Computed values

In$_2$Se$_3$ (diindium triselenide) (C2)
functional: HSE06 with spin-orbit coupling
HSE06 lowest direct band gap minus fundamental band gap, both including spin–orbit coupling: 0.51 eV
valley splitting at the valence band maximum (HSE06): 8 meV

KIn2F7 (Cmmm)
functional: r2SCAN meta-GGA
volume per atom: 15.0 Å³ per atom
measured: KIn2F7 (P21/m): volume = 14.44 Å³/atom (diffraction)

LiCaMg (Imma)
functional: DFT (PBEsol)
mass per unit volume: 1.46 g/cc
DOS(E$_F$): 0.74 per eV per atom

K2PbH2S3 (P1)
functional: r2SCAN meta-GGA
r2SCAN-calculated ε$_{inf}$: 4.25

CaAlTeBr$_3$ (P3m1), temperature: 300, carriers: holes, doping: 19
functional: r2SCAN meta-GGA
hole drift mobility along the second-best axis at room temperature from AMSET: 45 cm² V⁻¹ s⁻¹
relative contribution of polar optical phonons to hole scattering in the pure crystal at room temperature: 86 %
DP constant for holes: 2.5 eV
AMSET input high-frequency relative permittivity: 3.9

Cs$_2$KBiBr$_6$ (P2$_1$/c)
functional: r2SCAN+rVV10
minimum optical vibrational frequency: 22 cm^-1
maximum vibrational wavenumber: 181 cm^-1

Pb2Sm2O7 (Fd-3m)
functional: r2SCAN meta-GGA
remark: 4f moments left out
net magnetization: 0.00 μ_B/atom

YRu2Ga2B (P4/mmm)
functional: r2SCAN meta-GGA
net magnetization: 0.00 μ_B/atom

In2Te5(I) (Cc)
functional: r2SCAN+rVV10
computed band gap: 1.07 eV

K2AgPS4 (I-4)
functional: r2SCAN meta-GGA
enthalpy of formation: -0.86 eV/atom

Be$_8$B$_3$ (I4/mmm)
functional: r2SCAN meta-GGA
enthalpy of formation: 0.23 eV/atom

SrHgSn (P6$_3$mc)
functional: r2SCAN meta-GGA
mass per unit volume: 7.71 g/cc
formation energy ΔE$_{cp}$ relative to the most competing phases: -33 meV atom⁻¹
atomization energy per atom: 2.47 eV/atom
DOS(E$_F$): 0.08 per eV per atom

MgNiZnSn (F-43m)
functional: r2SCAN meta-GGA
mass per unit volume: 6.86 g/cc
atomization energy per atom: 2.73 eV/atom
DOS(E$_F$): 0.368 per eV per atom

LiBH$_4$ (lithium tetrahydroborate) (P2$_1$3)
functional: rev-vdW-DF2
net magnetization: 0.00 μ_B/atom

Hf2Nb5Ag (P4/mmm)
functional: anisotropic Eliashberg theory in PBEsol
T$_c$ obtained by solving the anisotropic Eliashberg equations: 7.4 K

Li$_2$VP$_2$ (P-4m2)
functional: r2SCAN meta-GGA
volume per atom: 17.6 Å³ per atom

Ru$_7$GaSi$_5$P (P2$_1$2$_1$2$_1$)
functional: r2SCAN meta-GGA
computed band gap: 0.15 eV

PbGaBr$_3$ (R3c)
functional: r2SCAN, averaged at 300 K
⟨m$_h$*⟩: 1.011 m₀

Ca$_2$AgReO$_6$ (P2$_1$/c), temperature: 300
functional: Boltzmann equation in PET-MAD, on a structure that the potential relaxed and DFT didn't
mean lattice thermal conductivity κ$_L$ at room temperature (BTE, machine learning potential): 1.48 W/mK
lattice thermal conductivity (LTC) along the highest-LTC direction, MLFF-based BTE, 300 K: 1.71 W/mK
smallest eigenvalue of κ$_{lat}$ (ML potential, phonon BTE, T = 300 K): 1.27 W/mK
κ$_L$,max/κ$_L$,min at room temperature (MLIP, BTE): 1.34
directionally averaged lattice thermal conductivity κ$_L$ of the isotopically pure crystal at room temperature from the phonon BTE with an ML potential: 1.49 W/mK
phonon ⟨Γ/ω⟩ at room temperature (MLIP, BTE): 5.3 %

NaLiSO$_4$ (lithium sodium sulfate) (I-4)
functional: HSE06 hybrid DFT
computed E$_g$^dir: 8.28 eV

TlSbTe2 (R-3m)
functional: r2SCAN+rVV10
mass per unit volume: 7.25 g/cc
formation energy ΔE$_{cp}$ relative to the most competing phases: -24 meV atom⁻¹
atomization energy per atom: 2.78 eV/atom
measured: density = 7.34 g/cm³ (X-ray density)

Th3P4-type Tb$_3$S$_4$
functional: r2SCAN meta-GGA
enthalpy of formation: -2.31 eV/atom

Pd$_5$InP (P4/mmm)
functional: DFT (PBEsol)
ρ(300 K) for 8 nm × 8 nm wire: 32.4 μΩ-cm

GeClF (P21/c)
functional: r2SCAN+D4
mass per unit volume: 3.14 g/cc